Simulation summary

Calculations on hcp Cd [P63/mmc] (ε_[11-20] = -2.25%, uniaxial) with rSCAN yield a volume of 22.5 Å³/atom. In experiments on unstrained Cd (P63/mmc), the volume is 21.59 Å³/atom (diffraction).

Calculations on ZrAgCuSn [F-43m] with HSE06 yield a volume of 18.2 Å³/atom.

Calculations on RhPt2Zn [Cmmm] with PET-OMat-S (machine-learned potential) yield a volume of 14.7 Å³/atom.

With PBEsol, we obtain for ZnWN2 [P63/mmc] a volume of 9.8 Å³/atom.